First-principles data

Crystal & Symmetry & Case & experiment & Functional & Remark & Result \\
\hline
tetragonal Mn₂Sb & P4/nmm & no spin & Mn2Sb (P4/nmm): a = 4.077, c = 6.545 Å (295 K, powder X-ray diffraction), density 7 g/cm³ & DFT-PBEsol & - & unit-cell parameter a 3.855 Å; lattice parameter c 5.840 Å; density 8.866 g/cm³; nearest-neighbor distance averaged over all atoms 2.421 Å \\
39R-SiC & - & +0.75% uniaxial strain along [0001] & unstrained SiC (33R, R3m): a = 3.073, c = 82.94 Å (hexagonal axes); unstrained SiC (moissanite, P63mc): density 3.22 g/cm³ (single crystal) & DFT-PBEsol & - & unit-cell parameter a 3.079 Å; lattice parameter c 98.97 Å; density 3.196 g/cm³; nearest-neighbor distance averaged over all atoms 1.888 Å; smallest first-neighbour distance of silicon 1.887 Å; maximum distance from Si to its first-shell neighbors 1.905 Å \\
CoNiSi4 & R-3m & +2% biaxial strain in the (10-10) plane & - & DFT-PBEsol & - & unit-cell parameter a 3.743 Å; lattice parameter c 37.81 Å; density 4.909 g/cm³; nearest-neighbor distance averaged over all atoms 2.294 Å; smallest first-neighbour distance of cobalt 2.275 Å; maximum distance from Co to its first-shell neighbors 2.343 Å \\
ordered FeS₀.₅Te₀.₅ & - & two-dimensional (2D) nanosheet, +1.2% uniaxial strain in its plane, at right angles to a shortest lattice vector & - & DFT-PBEsol & doubtful & unit-cell parameter a 3.658 Å; cell parameter along the b axis 7.226 Å; nearest-neighbor distance averaged over all atoms 2.200 Å; separation of the outermost nuclei along the surface normal 3.245 Å; smallest first-neighbour distance of sulfur 2.113 Å; maximum distance from S to its first-shell neighbors 2.157 Å \\
defect chalcopyrite CdGa2Te4 & I-4 & - & a = 6.093, c = 11.81 Å (defect chalcopyrite, 298 K), density 5.77 g/cm³ (defect chalcopyrite) & DFT-PBE & - & unit-cell parameter a 6.265 Å; lattice parameter c 12.01 Å; density 5.372 g/cm³; nearest-neighbor distance averaged over all atoms 2.701 Å \\
hexagonal Ba₆EuF₁₂Cl₂ & P-6 & - & a = 10.593, c = 4.164 Å (diffraction) & PBE+U & - & unit-cell parameter a 10.64 Å; lattice parameter c 4.189 Å \\
cubic ordered Mg₀.₂₅Zn₀.₇₅S & Pm-3m & at 7.5 GPa & - & DFT-PBEsol & - & unit-cell parameter a 4.947 Å; density 4.784 g/cm³; nearest-neighbor distance averaged over all atoms 2.473 Å; smallest first-neighbour distance of sulfur 2.473 Å; maximum distance from S to its first-shell neighbors 2.473 Å; volumetric strain -6.672 % \\
orthorhombic NbWS₃Te & Pmm2 & +0.8% uniaxial strain along [001] & - & PBE+D3(BJ) & - & unit-cell parameter a 3.288 Å; cell parameter along the b axis 12.56 Å; lattice parameter c 5.714 Å; density 7.041 g/cm³; nearest-neighbor distance averaged over all atoms 2.476 Å; smallest first-neighbour distance of tellurium 2.721 Å \\
Hf5S2Se8 & P3m1 & - & - & PBE+D3(BJ) & - & unit-cell parameter a 3.694 Å; lattice parameter c 30.07 Å; density 7.423 g/cm³; nearest-neighbor distance averaged over all atoms 2.632 Å \\
monoclinic NbSiC₂ & Pm & +2.4% biaxial strain in the (001) plane & - & DFT (r2SCAN) & - & unit-cell parameter a 6.074 Å; cell parameter along the b axis 3.285 Å; lattice parameter c 12.37 Å; density 4.878 g/cm³; nearest-neighbor distance averaged over all atoms 1.942 Å; smallest first-neighbour distance of niobium 2.026 Å \\
monoclinic ordered Na₀.₅Li₀.₅C & C2/c & - & - & DFT-PBE & - & unit-cell parameter a 6.440 Å; cell parameter along the b axis 6.197 Å; lattice parameter c 6.121 Å; density 1.487 g/cm³; nearest-neighbor distance averaged over all atoms 1.820 Å; interaxial angle β in the conventional cell 99.34 degrees \\
V3MoCu2O8 & C2/m & - & - & PBE+U & - & unit-cell parameter a 10.59 Å; cell parameter along the b axis 6.045 Å; lattice parameter c 6.114 Å; interaxial angle β in the conventional cell 125.0 degrees \\